Simulation summary

ZrTiC (R3m) by SCAN → N(E) within ~0.2 eV of E$_F$ 0.571 states/eV per atom, mean Fermi velocity ⟨v$_F$⟩ 3.278 10⁵ m/s
IrRhAl$_2$ (P4/mmm) by GGA-PBEsol → E$_f$ -1.02 eV per atom
Sn$_2$Pt$_3$Se$_{10}$ (P-3m1) by vdW-DF-C09 (remark: doubtful: it includes the strain energy of another functional's geometry) → E$_f$ -0.33 eV per atom
WMo (Cmmm), -2% biaxial strain in the (100) plane by GGA-PBE (remark: without LO-TO splitting) → highest phonon wavenumber at q = 0 (without LO–TO splitting) 268 cm-1
MgZnO$_2$ (C2/m), at 5 gigapascals by r²SCAN → calculated smallest valence-to-conduction band gap at the same k-point 3.321 eV; vs measured: MgZnO2 (alloy, P63mc): band gap = 4.5 eV (film)
LaTaO$_4$ (P-4m2) by LDA → D$_{calc}$ 8.873 g cm⁻³, average nearest-neighbor distance 2.145 Å, lattice parameter a 3.570 Å, unit-cell parameter c 5.637 Å, average distance from the La site to its 4 nearest neighbors 2.276 Å
HfSnO4 (Cmmm), +2.4% biaxial strain in the (001) plane, other dimensions held by PBE0@PBE → calculated energy gap 4.54 eV
MoSSe (P-6m2), shear strain of +2.25% between the [1-100] and [0001] directions by rev-vdW-DF2 → calculated energy gap 0.66 eV; vs measured: MoSSe (P3m1): band gap = 1.96 eV (film, 1 layer, 13 K, scanning tunnelling spectroscopy)
CoSe (P63/mmc), +1% uniaxial strain along [0001] by GGA-PBEsol → average lateral strain -0.314 %
YLuSi$_2$O$_7$ (C2/m) by WC (remark: doubtful: it includes the strain energy of another functional's geometry) → E$_f$ -3.29 eV per atom
MoVTi2Se8 (P2/m) by r²SCAN → net spin moment 0.21 Bohr magnetons per atom
Ta2O5 (I4/mmm) by PET-OMAD-S (machine-learned potential) → cell volume per atom 18.8 Å³ per atom; vs measured: Ta2O5 (Pmmm): volume = 12.73 Å³/atom (diffraction)
NiS (Fm-3m), (001) biaxial strain, ε = +1% by GGA-PBEsol → D$_{calc}$ 5.887 g cm⁻³, average nearest-neighbor distance 2.315 Å, distance from nickel to the closest atom in its first coordination shell 2.315 Å, longest Ni bond length in the first coordination shell 2.351 Å, (001) out-of-plane strain -0.550 %; vs measured: unstrained NiS (phase not stated): density = 5.5 g/cm³ (298 K, hexagonal)
Cu$_3$Co (Fm-3m) by EAM (force field) (remark: not the ground state) → C11 120.6 GPa, C12 135.8 GPa, C44 86.85 GPa
La2YScO6 (P3m1) by SCAN → effective mass of electrons 1.30 mₑ
Th$_2$CeO$_6$ (Immm) by r2SCANh → calculated smallest valence-to-conduction band gap at the same k-point 3.067 eV